## CuGaSTe in Aem2
PET-OMat-S (machine-learned potential) results
E_form: -0.3 eV per atom

## PtPdNi₂Ge₄ in Pm, under biaxial strain of -1% in the (001) plane
WC results
remark: doubtful: the average over energy may be far from the value at the Fermi level itself, and can even change the other way
D(E) averaged from about 0.2 eV below to about 0.2 eV above E_F: 0.316 states/eV per atom

## VIrSi₂ in Pmc2₁, under biaxial strain of -3% in the (001) plane, other dimensions fixed
PBEsol results
D(E) averaged from about 0.2 eV below to about 0.2 eV above E_F: 0.495 states/eV per atom
energy relative to the unstrained structure: 41.15 meV per atom
direction-averaged in-plane stress σ_ip (positive for tension): -17.61 GPa

## Al3PAs2 in Imm2
PBEsol results
unit-cell parameter a: 3.968 Å
cell length b: 11.90 Å
c lattice constant: 5.608 Å
crystallographic density D_x: 3.284 g/cm³
average nearest-neighbour interatomic distance: 2.401 Å
shortest P–X distance (X in the first shell): 2.373 Å

## GeSi₃O₈ in Cmmm, under biaxial strain of +1.6% in the (001) plane
HSE06@PBE results
theoretical electronic band gap: 5.7 eV

## TiSO₅ in Pnma, under biaxial strain of +0.8% in the (001) plane
PBEsol results
mean atomic volume: 14 Å³ per atom
experimental value: unstrained TiSO5 (Pnma): volume 12.95 Å³/atom (298 K, diffraction)

## RuCo₃GeSi₃ in R3, under biaxial strain of -1.5% in the (0001) plane
PBEsol results
magnetization M: 0.1 μB/atom

## SnSi3 in R3m, on the lattice of GeSi3
LDA results
D(E) averaged from about 0.2 eV below to about 0.2 eV above E_F: 0.058 states/eV per atom

## zirconium orthosilicate in Cmmm
PBEsol results
remark: without LO-TO splitting
top zone-centre optical mode: 835 cm-1
experimental value: ZrSiO4 (zircon, tetragonal, I41/amd): highest zone-centre phonon 1008 cm⁻¹ (Raman spectroscopy)

## Zr₃TiS₄Se₄ in P3m1
PBE+D3(BJ) results
E_form: -1.4 eV per atom

## sodium silicide in C2/c, under biaxial strain of +2.4% in the (001) plane, other dimensions fixed
SevenNet-l3i5+D3(BJ) (machine-learned potential) results
energy relative to the unstrained structure: 4.301 meV per atom
direction-averaged in-plane stress σ_ip (positive for tension): 1.241 GPa

## ZrSiCSn in Pmm2, using the GeSiCSn cell parameters
LAK results
theoretical electronic band gap: 0.0 eV

## CdZnSSe in P3m1
PBEsol+D3(BJ)+U results
theoretical min. direct gap: 0.762 eV
experimental value: Cd0.5Zn0.5S0.5Se0.5 (wurtzite, P63mc): band gap 2.45 eV (film, 300 K, optical transmission)

## gamma-Si3N4 in Fd-3m, -0.8% biaxial strain in the (001) plane
GFN1-xTB (tight binding) results
theoretical electronic band gap: 4.5 eV
experimental value: unstrained Si3N4 (γ, spinel, Fd-3m): band gap 5.05 eV (direct)

## antimony(III) selenide, 2D form
PBEsol results
EA: 4.5 eV

## W₃HfO₈ in P2/m
PET-OMAD-S (machine-learned potential) results
modulus of rigidity (Hill average): 101.6 GPa
VRH-averaged elastic modulus E: 269.2 GPa